Q: What does DFT-HSE06 give for S replacing O (site 1 of 2) in ScY3O6 (R-3) (doped with 4.17% sulfur)?
A: The calculated maximum gap around the Fermi energy is 5.455 eV and the calculated occupied-unoccupied gap is 5.455 eV.

Task: estimate the HSE06+D3(BJ) result for Sn substituting for Sb (site 2 of 3) in BiSb3Se4Te2 (P1) (1 in 9).
Answer: calculated maximum gap around the Fermi energy 0.460 eV and calculated occupied-unoccupied gap 0.000 eV

Q: What does DFT-HSE06 give for Zn8BeTe9 (Cm) (dopants close together)?
A: The calculated maximum gap around the Fermi energy is 2.399 eV, the calculated occupied-unoccupied gap is 2.399 eV and the pair interaction energy (negative = attractive) is -0.005 eV.

Task: estimate the DFT-HSE06 result for In replacing Si in SnBe2SiP4 (I-4) (substituted fraction x = 1/5).
Answer: calculated maximum gap around the Fermi energy 1.593 eV and calculated occupied-unoccupied gap 0.000 eV

Q: What does DFT (LDA) give for Co2MoSi3 (R3m)?
A: The calculated maximum gap around the Fermi energy is 0.252 eV and the calculated occupied-unoccupied gap is 0.252 eV.

Q: What does HISS give for a neutral As-on-Ga antisite (site 2 of 3) in In4Ga3As7 (P1) (28-atom cell)?
A: The calculated maximum gap around the Fermi energy is 0.239 eV and the calculated occupied-unoccupied gap is 0.239 eV.

Experimentally, undoped MgTe (β, wurtzite, P63mc) has a band gap of 3.49 eV (direct).
Task: estimate the DFT-HSE06 result for Be replacing Mg in wurtzite MgTe (P6_3mc) (doped with 12.5% beryllium).
Answer: calculated maximum gap around the Fermi energy 3.146 eV and calculated occupied-unoccupied gap 3.146 eV

Q: What does DFT-HSE06 give for a neutral N vacancy (site 1 of 4) in InB3N4 (P3m1) (calculated in a cell of 32 atoms)?
A: The calculated maximum gap around the Fermi energy is 1.625 eV and the calculated occupied-unoccupied gap is 0.000 eV.

Task: estimate the HSE03 result for S replacing Se (site 2 of 4) in GaIn7Te4Se4 (Pm) (doped with 25% sulfur).
Answer: calculated maximum gap around the Fermi energy 0.645 eV and calculated occupied-unoccupied gap 0.645 eV

Task: estimate the HISS+SOC result for Ga4In2As5Sb (C2).
Answer: calculated maximum gap around the Fermi energy 0.911 eV and calculated occupied-unoccupied gap 0.911 eV

Measurements on undoped Mg2SiO4 (forsterite, Pnma) find an optical gap of 7.5 eV (single crystal, onset of absorption, possibly excitonic, band gap may be higher, optical transmission).
Task: estimate the DFT-HSE06 result for B replacing Si in wadsleyite (Mg2SiO4) (Imma) (substituted fraction x = 1/4).
Answer: calculated maximum gap around the Fermi energy 4.298 eV, calculated occupied-unoccupied gap 1.900 eV, total magnetic moment per cell 1 Bohr magnetons and largest local magnetic moment (spin contribution) 0.647 Bohr magnetons

Experimentally, undoped ZnS (zincblende, F-43m) has a band gap of 3.66 eV (300 K).
Q: What does DFT-HSE06 give for Ni substituting for Zn in zinc-blende ZnS (F-43m) (1 in 16)?
A: The calculated maximum gap around the Fermi energy is 1.126 eV, the calculated occupied-unoccupied gap is 1.070 eV, the total magnetic moment per cell is 2 Bohr magnetons and the largest local magnetic moment (spin contribution) is 1.503 Bohr magnetons.

Q: What does MN15 give for neutral Ar in an interstitial position in Zn2Mg2CsAs3 (P-4m2) (calculated in a cell of 32 atoms)?
A: The calculated maximum gap around the Fermi energy is 2.726 eV and the calculated occupied-unoccupied gap is 2.726 eV.

Q: What does DD-r2SCANH give for Br replacing F (site 1 of 2) in AgBF4 (Cmcm) (substituted fraction x = 1/24)?
A: The calculated maximum gap around the Fermi energy is 7.453 eV and the calculated occupied-unoccupied gap is 7.453 eV.

Task: estimate the DFT-HSE06 result for Ca substituting for K in KLaSiS4 (P21) (1 in 4).
Answer: calculated maximum gap around the Fermi energy 3.270 eV and calculated occupied-unoccupied gap 0.000 eV

Q: What does HSE06+D3(BJ) give for Se replacing S in BSF (Amm2) (substituted fraction x = 1/8)?
A: The calculated maximum gap around the Fermi energy is 3.517 eV and the calculated occupied-unoccupied gap is 3.517 eV.

Task: estimate the GW (G0W0 from r2SCAN) result for In replacing Al in ordered Ga0.75Al0.25Sb (Pm) (substituted fraction x = 1/4).
Answer: calculated maximum gap around the Fermi energy 0.668 eV and calculated occupied-unoccupied gap 0.668 eV

Task: estimate the GW (G0W0 from r2SCAN) result for neutral antisite Se on the Cd sublattice (site 3 of 3) in ordered CdS0.8Se0.2 (R-3m) (calculated in a cell of 30 atoms).
Answer: calculated maximum gap around the Fermi energy 1.078 eV and calculated occupied-unoccupied gap 1.078 eV

Q: What does DFT-HSE06 give for CrCaF5 (C2/c)?
A: The calculated maximum gap around the Fermi energy is 4.660 eV, the calculated occupied-unoccupied gap is 4.660 eV and the largest local magnetic moment (spin contribution) is 2.853 Bohr magnetons.

Task: estimate the DD-r2SCANH result for In4Ga2AlP7 (Cm).
Answer: calculated maximum gap around the Fermi energy 2.140 eV and calculated occupied-unoccupied gap 2.140 eV

Q: What does DFT-HSE06 give for a neutral Cd vacancy (site 4 of 5) in Cd5HgSeTe5 (P3m1) (36-atom cell)?
A: The calculated maximum gap around the Fermi energy is 0.654 eV and the calculated occupied-unoccupied gap is 0.000 eV.

As measured, undoped KThCuS3 (Cmcm) has an optical gap of 2.95 eV (at an unstated temperature, by optical spectroscopy).
Q: What does DFT-HSE06 give for a neutral S vacancy (5-fold site) in KThCuS3 (Cmcm) (36-atom cell)?
A: The calculated maximum gap around the Fermi energy is 1.517 eV and the calculated occupied-unoccupied gap is 1.517 eV.

Measurements on undoped CuSiO3 (dehydrated dioptase, R-3) find a band gap of 3.52 eV (powder, 300 K, UV-VIS reflectance).
Task: estimate the DFT-HSE06 result for Re replacing Cu in CuSiO3 (P2_1/m) (substituted fraction x = 1/6) (remark: not the ground state).
Answer: calculated maximum gap around the Fermi energy 2.228 eV, calculated occupied-unoccupied gap 0.497 eV, total magnetic moment per cell 8 Bohr magnetons and largest local magnetic moment (spin contribution) 3.481 Bohr magnetons

Task: estimate the DFT-PBEsol result for Pb replacing Bi in Bi2SSe2 (C2/m) (substituted fraction x = 1/14).
Answer: calculated maximum gap around the Fermi energy 0.343 eV and calculated occupied-unoccupied gap 0.000 eV